Calculated properties

| compound | symmetry | theory | remark | result | observed |
|---|---|---|---|---|---|
| Mg<sub>2</sub>PN<sub>3</sub> | Cmc2<sub>1</sub>, No. 36 | DFT (r2SCAN) | - | shear modulus 94 GPa; Young's modulus 237 GPa | - |
| LiSbTe<sub>2</sub>(01-11) surface | P-3m1, No. 164 | r²SCAN+rVV10 | - | surface energy 0.39 J/m² | - |
| CsLa<sub>4</sub>Zn<sub>2</sub>GeAsO<sub>5</sub>(001) surface | P2/m, No. 10 | DFT (r2SCAN) | may be polar | surface energy 0.71 J/m² | - |
| MoTe2 | P-62c | r²SCAN+D4 | - | formation energy -0.29 eV per atom | MoTe2 (P21/m): formation enthalpy = -84 kJ/mol (powder, 298.15 K, quoted from O'Hare and Hope) |